Calculated properties

Mg2Ag3In3 (space group P-6m2), +2.4% biaxial strain in the (0001) plane / DFT (LDA) / volume: 19.5 Å³/atom
NaMgF3 (space group Pnma) / PBEsol+D3 / energy of formation: -3.45 eV/atom; vs expt.: formation enthalpy = -1716 kJ/mol (298 K)
3C-silicon carbide (space group F-43m, No. 216), +1% biaxial strain in the (001) plane / DFT-PBEsol / energy relative to the unstrained cell: 2.683 meV/atom / mean in-plane stress, positive in tension: 4.153 GPa
MnPtCoNi5 (space group Pmmm) / DFT-PBE (remark: doubtful: it includes the strain energy of another functional's geometry) / energy of formation: -0.04 eV/atom
Ti2N2O (space group Cmc21) / DFT-PBEsol / shear modulus (Hill average): 27.96 GPa / Young's modulus (Hill average): 76.97 GPa / Poisson's ratio (Hill average): 0.377 / longitudinal speed of sound in a polycrystal: 7.033 km/s / transverse speed of sound in a polycrystal: 3.131 km/s
Ti2Te3 (space group P-31c), +0.8% uniaxial strain along [0001] / PET-OMat-S (machine-learned potential) / energy relative to the unstrained cell: 0.214 meV/atom / uniaxial stress, positive in tension: 0.354 GPa
rhombohedral FeBi<sub>2</sub>ScO<sub>6</sub> (space group R3, No. 146), +4.5% shear strain between [11-20] and [0001] / PBEsol0 (remark: not the ground state) / net moment: 0.50 μB/atom
trigonal Mo<sub>2</sub>SSe<sub>3</sub> (space group P-3m1, No. 164), +1.5% biaxial strain in the (0001) plane / GFN1-xTB (tight binding) (remark: doubtful: it relaxed to a cell whose proportions differ from the given one's by over 8%) / calculated smallest direct gap: 0.993 eV
GeSnO2 (space group P4/nmm) / DFT-HSE06 / calculated smallest direct gap: 1.534 eV
trigonal MoHfSi<sub>2</sub>C<sub>4</sub> (space group P3m1, No. 156), -1% biaxial strain in the (0001) plane / DFT-r2SCAN / energy relative to the unstrained cell: 3.227 meV/atom / mean in-plane stress, positive in tension: -4.209 GPa
tetragonal Ti<sub>2</sub>HfPb<sub>3</sub>O<sub>9</sub> (space group P4mm, No. 99) / DFT-PBE / bulk modulus: 60 GPa
tetragonal PdPtCo<sub>6</sub> (space group P4/mmm, No. 123) / SevenNet-0 (machine-learned potential) / volume: 12.1 Å³/atom
orthorhombic Mg<sub>5</sub>S<sub>3</sub>SeTe (space group Imm2, No. 44) / DFT-r2SCAN (remark: doubtful) / hole mass (harmonic mean over directions): 0.651 m_e
tetragonal GaInTe<sub>2</sub> (space group I4/mcm, No. 140), at 4 GPa, started as P4/ncc / DFT-r2SCAN / volume: 27.2 Å³/atom
monoclinic Nb<sub>7</sub>ZrN<sub>8</sub> (space group C2/m, No. 12), -1% biaxial strain in the (010) plane / DFT-r2SCAN / calculated band gap: 0.00 eV
rhombohedral VErC<sub>2</sub> (space group R-3m, No. 166) / DFT-PBEsol / volume: 11.2 Å³/atom
InGaAl5As7 (space group Cm), +2% uniaxial strain along [010], other dimensions held / GFN1-xTB (tight binding) / energy relative to the unstrained cell: 2.780 meV/atom / uniaxial stress, positive in tension: 1.920 GPa
tetragonal WHfSe<sub>8</sub> (space group P422, No. 89) / MACE-MPA-0 (machine-learned potential) / energy of formation: -0.48 eV/atom
hexagonal ScAuO<sub>2</sub> (space group P6<sub>3</sub>/mmc, No. 194), +3% biaxial strain in the (0001) plane / DFT (LDA) / calculated band gap: 1.99 eV
monoclinic AlGa<sub>3</sub>N<sub>4</sub> (space group Cm, No. 8), +1% biaxial strain in the (001) plane / GFN1-xTB (tight binding) / energy relative to the unstrained cell: 1.364 meV/atom / mean in-plane stress, positive in tension: 1.691 GPa
orthorhombic VTi<sub>3</sub>O<sub>8</sub> (space group Immm, No. 71), +1% uniaxial strain along [010] / WC / net moment: 0.08 μB/atom
TaSe2 (space group P63/mmc) / PBE+D3(BJ) / volume: 21.5 Å³/atom; vs expt.: volume = 21.58 Å³/atom (diffraction)
orthorhombic GaInNAs (space group Pmm2, No. 25), -2% biaxial strain in the (100) plane / SCAN / density of states within about 0.2 eV of the Fermi level: 0.158 states/eV per atom / mean Fermi velocity: 3.917 10⁵ m/s
antiperovskite Mn3GaC (space group Pm-3m), spins alternating (111) planes / DFT-PBE / density of states within about 0.4 eV of the Fermi level: 0.761 states/eV per atom / largest spin moment on one atom: 1.818 μB; vs expt.: Mn3GaC (cubic perovskite type, Pm-3m): ordered moment = 1.8 μB (for Mn, 4.2 K, antiferromagnetic state, neutron diffraction)